Cu2(NO3)4·5H2O (space group C2/c) was studied in r2SCAN+rVV10, where its stiffness coefficient c44 equals 5.8 GPa, its stiffness coefficient c55 equals 11.3 GPa, its stiffness coefficient c66 equals 17.7 GPa, its stiffness coefficient c15 equals -1.9 GPa, its stiffness coefficient c25 equals -2.0 GPa and its stiffness coefficient c35 equals 5.1 GPa.

In3RuSc4 (space group P4/mmm) was studied in DFT-r2SCAN, where its stiffness coefficient c11 equals 145 GPa, its stiffness coefficient c12 equals 49.1 GPa, its stiffness coefficient c13 equals 75.7 GPa, its stiffness coefficient c33 equals 84.1 GPa, its stiffness coefficient c44 equals 66.1 GPa and its stiffness coefficient c66 equals 56.6 GPa.

AsCoMn (space group Pnma) was studied in DFT-r2SCAN, where its stiffness coefficient c11 equals 142 GPa, its stiffness coefficient c12 equals 37.5 GPa, its stiffness coefficient c13 equals 45.9 GPa, its stiffness coefficient c22 equals 168 GPa, its stiffness coefficient c23 equals 65.5 GPa and its stiffness coefficient c33 equals 236 GPa.

Within DFT-r2SCAN, IrPd2Zr (space group P4/mmm) is found to have a stiffness coefficient c11 of 322 GPa, a stiffness coefficient c12 of 182 GPa, a stiffness coefficient c13 of 155 GPa, a stiffness coefficient c33 of 319 GPa, a stiffness coefficient c44 of 119 GPa and a stiffness coefficient c66 of 125 GPa.

Within DFT-r2SCAN, O6PbSeW (space group P-1) is found to have a stiffness coefficient c45 of 1.8 GPa, a stiffness coefficient c46 of 6.5 GPa and a stiffness coefficient c56 of 2.0 GPa.

Within DFT-r2SCAN, Al2CaO6Si (space group P1) is found to have a stiffness coefficient c24 of -3.3 GPa, a stiffness coefficient c25 of 18.5 GPa, a stiffness coefficient c26 of 5.9 GPa, a stiffness coefficient c34 of -8.1 GPa, a stiffness coefficient c35 of 15.2 GPa and a stiffness coefficient c36 of 3.7 GPa.

Ag3Ga4Mg2 (space group C2/m) was studied in DFT-r2SCAN (remark: elastically unstable), where its stiffness coefficient c11 equals 98.4 GPa, its stiffness coefficient c12 equals 53.7 GPa, its stiffness coefficient c13 equals 66.3 GPa, its stiffness coefficient c22 equals 104 GPa, its stiffness coefficient c23 equals 58.4 GPa and its stiffness coefficient c33 equals 93.7 GPa.

Within DFT-r2SCAN, Sr6Ag2Al (space group Fmmm) is found to have a stiffness coefficient c11 of 38.2 GPa, a stiffness coefficient c12 of 11.2 GPa, a stiffness coefficient c13 of 14.5 GPa, a stiffness coefficient c22 of 33.6 GPa, a stiffness coefficient c23 of 11.1 GPa and a stiffness coefficient c33 of 39.4 GPa.

Within r2SCAN+rVV10, Au2K2P2Se6 (space group C2/m) is found to have a stiffness coefficient c44 of 3.2 GPa, a stiffness coefficient c55 of 6.3 GPa, a stiffness coefficient c66 of 2.5 GPa, a stiffness coefficient c15 of 1.6 GPa, a stiffness coefficient c25 of 1.5 GPa and a stiffness coefficient c35 of -10.5 GPa.

LiBeBO3 (space group P-1) was studied in DFT-r2SCAN, where its stiffness coefficient c11 equals 267 GPa, its stiffness coefficient c12 equals 87.7 GPa, its stiffness coefficient c13 equals 68.6 GPa, its stiffness coefficient c22 equals 307 GPa, its stiffness coefficient c23 equals 52.5 GPa and its stiffness coefficient c33 equals 97.6 GPa.

Within DFT-r2SCAN, Al2Tb3 (space group P42/mnm) is found to have a stiffness coefficient c11 of 104 GPa, a stiffness coefficient c12 of 45.0 GPa, a stiffness coefficient c13 of 37.1 GPa, a stiffness coefficient c33 of 105 GPa, a stiffness coefficient c44 of 41.2 GPa and a stiffness coefficient c66 of 45.5 GPa.

Within DFT-r2SCAN, ordered Sr1.5Ca1.5Ga2 (space group Amm2) is found to have a stiffness coefficient c44 of 1.9 GPa, a stiffness coefficient c55 of 23.9 GPa and a stiffness coefficient c66 of 23.1 GPa.

double perovskite CrFeLa2O6 (space group P21/c) was studied in r2SCAN+U, where its stiffness coefficient c44 equals 98.1 GPa, its stiffness coefficient c55 equals 95.7 GPa, its stiffness coefficient c66 equals 88.1 GPa, its stiffness coefficient c15 equals 3.2 GPa, its stiffness coefficient c25 equals 1.7 GPa and its stiffness coefficient c35 equals -4.2 GPa.

Within r2SCAN+rVV10, AsBi3Ca6 (space group P21/c) is found to have a stiffness coefficient c46 of -2.8 GPa.

Within DFT-r2SCAN, zircon-type LuO4P (space group I41/amd) is found to have a stiffness coefficient c11 of 304 GPa, a stiffness coefficient c12 of 33.3 GPa, a stiffness coefficient c13 of 108 GPa, a stiffness coefficient c33 of 397 GPa, a stiffness coefficient c44 of 86.6 GPa and a stiffness coefficient c66 of 24.0 GPa. Experiment gives it a C11 of 320 GPa (Brillouin scattering), a C12 of 36 GPa (Brillouin scattering), a C13 of 115 GPa (Brillouin scattering), a C33 of 382 GPa (Brillouin scattering), a C44 of 84.6 GPa (Brillouin scattering) and a C66 of 21.7 GPa (Brillouin scattering).

Within r2SCAN+U, InMoO6Sr2 (space group P21/c) is found to have a stiffness coefficient c11 of 237 GPa, a stiffness coefficient c12 of 120 GPa, a stiffness coefficient c13 of 119 GPa, a stiffness coefficient c22 of 228 GPa, a stiffness coefficient c23 of 103 GPa and a stiffness coefficient c33 of 257 GPa.